Simulation summary

1. TiZr5 [P-62m, No. 189]: r²SCAN density ρ 6.21 g/cm3, E_compound − E_competing phases 37 meV/atom, cohesive energy 5.49 eV per atom, N(EF) 0.61 per eV per atom
2. F3NaSn [R3c, No. 161]: r²SCAN r2SCAN-calculated ε_inf 2.59
3. Cs5MnSe4 [I-4, No. 82]: GGA-PBE cell volume per atom 43.8 Å^3/atom
4. Co4NiY [P-6m2, No. 187]: r²SCAN density ρ 7.75 g/cm3, cohesive energy 4.72 eV per atom, N(EF) 0.616 per eV per atom
5. Li2LuO4Y [P-1, No. 2]: HSE formation enthalpy -2.99 eV per atom
6. Bi3Ca [I4/mmm, No. 139]: r²SCAN computed energy band gap 0.00 eV [expt.: Bi3Ca (Pm-3m): band gap = 0 eV (a metal, no gap)]
7. CLa2Li2S2 [R-3m, No. 166]: GGA-PBE magnetic moment per atom 0.00 μB/atom
8. Fe3LiO5 [P2_1, No. 4]: r²SCAN formation enthalpy -1.73 eV per atom
9. Hg2O [P-1, No. 2]: r2SCAN+rVV10 incompressibility 48 GPa
10. TaFe3 [P4/mmm]: r²SCAN maximum atomic magnetic moment μ_max 2.28 μ_B, saturation magnetic polarisation Js 1.13 T, magnitude of the spin polarization at the Fermi level 81 %, magnetic energy difference ΔE = E_other − EFM (lowest-energy other order) 30 meV per magnetic atom
11. alpha-Eu2GeS4: r2SCAN+rVV10 cell volume per atom 24.0 Å^3/atom [expt.: Eu2GeS4 (P21/m): volume = 24.56 Å³/atom (diffraction)]
12. AlO3Pb [R3, No. 146]: r²SCAN computed energy band gap 0.00 eV
13. MnCo4Ga2Al [P4/mmm]: r²SCAN maximum atomic magnetic moment μ_max 3.23 μ_B, magnetic energy difference ΔE = E_other − EFM (lowest-energy other order) -30 meV per magnetic atom
14. CoK2Mn2S4 [C222, No. 21]: r²SCAN formation enthalpy -1.13 eV per atom
15. Br2CsH [I4/mcm, No. 140]: G0W0@r2SCAN offset of the lowest direct bandgap above the fundamental bandgap in one-shot GW before excitonic corrections 0.00 eV
16. AuLiS [Cmme, No. 67], gap: HSE06, wavelength: 589, thickness: 500: r2SCAN+rVV10 with independent particles and HSE06's gap, at long wavelengths independent-particle refractive index in the long-wavelength limit 2.51, independent-particle birefringence Δn in the long-wavelength limit 0.339